{"formula": "MgH2", "sg": "Fm-3m", "xc": "WC", "volume [Å³ per atom]": 8.8, "experiment": "MgH2 (P42/mnm): volume = 10.27 Å³/atom (diffraction)"}
{"formula": "tetragonal Ga4P2AsSb", "sg": "No. 111", "case": "fixed In4P2AsSb cell", "xc": "r²SCAN", "calculated band gap [eV]": 0.00}
{"formula": "HfZrTiTe6", "sg": "P3m1", "case": "-0.75% biaxial strain in the (0001) plane", "xc": "optB88-vdW", "density of states within about 0.2 eV of the Fermi level [states/eV per atom]": 0.347, "energy relative to the unstrained cell [meV/atom]": 1.136, "mean in-plane stress, positive in tension [GPa]": -0.696}
{"formula": "Nb2Mo2CAs3", "sg": "P3m1", "xc": "SCAN", "density of states within about 0.2 eV of the Fermi level [states/eV per atom]": 0.396}
{"formula": "tetragonal Ag4Ni3", "sg": "No. 139", "xc": "LDA", "net magnetic moment [μB per atom]": 0.14}
{"formula": "orthorhombic ZnMg3O4", "sg": "No. 65", "xc": "GGA-PBEsol", "remark": "without LO-TO splitting", "highest zone-center phonon frequency [cm⁻¹]": 549}
{"formula": "half-Heusler PtYSb", "case": "(001) plane strained biaxially by +1%", "xc": "GGA-PBEsol", "volume [Å³ per atom]": 23.5, "experiment": "unstrained PtYSb (F-43m): volume = 23.05 Å³/atom (diffraction)"}
{"formula": "trigonal Al2InBP4", "sg": "No. 156", "case": "under uniaxial strain of -0.75% in the [0001] direction", "xc": "PET-OMAD-S (machine-learned potential)", "lowest optical phonon at the zone centre (negative if imaginary) [cm⁻¹]": 47.95}
{"formula": "orthorhombic perovskite NbRbO3", "xc": "PET-MAD-S 1.6 (machine-learned potential)", "volume [Å³ per atom]": 13.9, "experiment": "volume = 13.63 Å³/atom (300 K, diffraction)"}
{"formula": "WVS4", "sg": "P-6m2", "case": "-3% biaxial strain in the (0001) plane", "xc": "LDA", "net magnetic moment [μB per atom]": 0.00}
{"formula": "trigonal AgRbCl2", "sg": "No. 164", "xc": "GGA-PBE", "calculated band gap [eV]": 2.52}
{"formula": "trigonal Zn3CdTe4", "sg": "No. 156", "xc": "HSE06@PBE", "calculated band gap [eV]": 1.53}
{"formula": "zinc-blende CdS", "sg": "No. 216", "xc": "AM05", "volume [Å³ per atom]": 25.3, "experiment": "volume = 24.81 Å³/atom (diffraction)"}
{"formula": "monoclinic AlGaO3", "sg": "No. 8", "xc": "GGA-PBEsol", "mean electron effective mass [electron masses]": 0.31}
{"formula": "orthorhombic Ga2InSb3", "sg": "No. 36", "xc": "SevenNet-l3i5 (machine-learned potential)", "shear modulus (Hill average) [GPa]": 15.94, "Young's modulus (Hill average) [GPa]": 41.16, "Poisson's ratio (Hill average)": 0.291, "Vickers hardness (empirical estimate) [GPa]": 2.406, "longitudinal speed of sound in a polycrystal [km/s]": 3.171, "transverse speed of sound in a polycrystal [km/s]": 1.721}
{"formula": "hexagonal Zr6BSnSi", "sg": "No. 190", "xc": "GGA-PBEsol", "energy relative to the P-6 order [meV/atom]": 21.04}
{"formula": "BaAg2TiSe4", "sg": "I222", "case": "-3% biaxial strain in the (010) plane", "xc": "PET-MAD-S 1.6 (machine-learned potential)", "energy relative to the unstrained cell [meV/atom]": 8.451, "mean in-plane stress, positive in tension [GPa]": -1.710}
{"formula": "LiV2O4", "sg": "Fd-3m", "case": "+1.5% biaxial strain in the (001) plane", "xc": "r²SCAN", "volume [Å³ per atom]": 10.1, "experiment": "unstrained LiV2O4 (Fd-3m): volume = 10.00 Å³/atom (295 K, diffraction)"}
{"formula": "wurtzite ZnSe", "sg": "No. 186", "xc": "PET-OMat-S (machine-learned potential)", "bulk modulus [GPa]": 56, "experiment": "ZnSe (F-43m): bulk modulus = 61.8 GPa"}
{"formula": "CaZnO2", "sg": "P3m1", "case": "-1% biaxial strain in the (0001) plane", "xc": "PBE0@PBE", "calculated band gap [eV]": 4.85}
{"formula": "B20 NiSi", "case": "under uniaxial strain of +3% in the [110] direction", "xc": "LDA (VWN)", "density of states within about 0.2 eV of the Fermi level [states/eV per atom]": 0.327}
{"formula": "hexagonal NbTaHf2N4", "sg": "No. 187", "xc": "WC", "remark": "doubtful: it includes the strain energy of another functional's geometry", "formation energy [eV per atom]": -1.53}
{"formula": "orthorhombic Cu2TlBr3", "sg": "No. 63", "xc": "AM05", "remark": "without LO-TO splitting", "highest zone-center phonon frequency [cm⁻¹]": 217}
{"formula": "hexagonal NbTaC2", "sg": "No. 187", "case": "under uniaxial strain of +3% in the [11-20] direction", "xc": "r²SCAN", "density of states within about 0.2 eV of the Fermi level [states/eV per atom]": 0.416, "mean Fermi velocity [10⁵ m/s]": 6.329}
{"formula": "orthorhombic NiNaKF4", "sg": "No. 42", "case": "(110) plane strained biaxially by -1%", "xc": "r²SCAN", "net magnetic moment [μB per atom]": 0.00}
{"formula": "SnSSe", "case": "sheet", "xc": "LDA", "lattice constant a [Å]": 3.695, "lattice constant b [Å]": 6.384, "mean distance to the nearest neighbour [Å]": 2.596, "height between the outermost atoms [Å]": 3.203}
{"formula": "hexagonal MoVSe4", "sg": "No. 187", "case": "P = 6 GPa", "xc": "LDA", "density of states at the Fermi level [states/eV per atom]": 0.578, "largest spin moment on one atom [μB]": 0.001}
{"formula": "orthorhombic AuGdSi2", "sg": "No. 71", "xc": "PBE+U", "volume [Å³ per atom]": 19.4}
{"formula": "orthorhombic Sn2Fe3Mo3", "sg": "No. 38", "case": "under uniaxial strain of +1.2% in the [001] direction", "xc": "GGA-PBEsol", "volume [Å³ per atom]": 15.2}
{"formula": "sphalerite (ZnS)", "xc": "r²SCAN", "energy relative to the P63mc (form 1) structure [meV/atom]": -0.70}
{"formula": "hexagonal AlGaIn2O6", "sg": "No. 187", "case": "under uniaxial strain of +1% in the [0001] direction", "xc": "GGA-PBE", "mean transverse strain [%]": -0.295}
{"formula": "TaMo2W4Al", "sg": "P4/mmm", "xc": "MACE-MPA-0 (machine-learned potential)", "remark": "without LO-TO splitting", "highest zone-center phonon frequency [cm⁻¹]": 305}